Computed values

[MACE-MPA-0 (machine-learned potential)] Zr2CN [C2/m]: atomic volume = 12.7 Å³ per atom
[SevenNet-l3i5 (machine-learned potential)] Ge3Pt4Si3 [P-6m2]: atomic volume = 17.2 Å³ per atom
[DFT (PBEsol)] Co2PtSi3 [P4/mmm]: atomic volume = 11.6 Å³ per atom
[SevenNet-l3i5 (machine-learned potential)] ScIn2GaO6 [R3], +3% biaxial strain in the (10-10) plane: atomic volume = 12.5 Å³ per atom
[PBE+D3] Al4SSe3 [P3m1]: atomic volume = 24.6 Å³ per atom
[DFT (PBEsol)] Ag2GeMnS4 [I-42m] (remark: not the ground state): atomic volume = 18.3 Å³ per atom
[DFT (r2SCAN)] C4Hf3V3 [P3m1]: atomic volume = 12.8 Å³ per atom
[LAK] Mn3Sn [P6_3/mmc], non-spin-polarized: atomic volume = 13.6 Å³ per atom
[rSCAN] CsCl-type AlNi, (111) plane strained biaxially by -0.75%: atomic volume = 11.5 Å³ per atom; vs measured: unstrained AlNi (Pm-3m): volume = 11.96 Å³/atom (diffraction)
[GFN1-xTB (tight binding)] MoSSe [P-6m2], (0001) plane strained biaxially by -2.4% (remark: doubtful: it relaxed to a cell whose proportions differ from the given one's by over 8%): atomic volume = 18.2 Å³ per atom
[PBE+D3(BJ)] AlB3N4 [P-6m2]: atomic volume = 10.3 Å³ per atom
[DFT (r2SCAN)] MoTaTiW [Pmmn], ε_[100] = +3%, uniaxial: atomic volume = 16.5 Å³ per atom
[rev-vdW-DF2] Ge4SSe2Te [Pm], ε_[010] = -0.75%, uniaxial: atomic volume = 24.1 Å³ per atom
[DFT (PBEsol)] CuLiS [F-43m], 8 GPa: atomic volume = 12.6 Å³ per atom
[DFT (PBE)] NbSi4Ti2Zr [Pmmm]: atomic volume = 16.0 Å³ per atom
[DFT (PBE)] PbSe3Zr [P4mm]: atomic volume = 31.6 Å³ per atom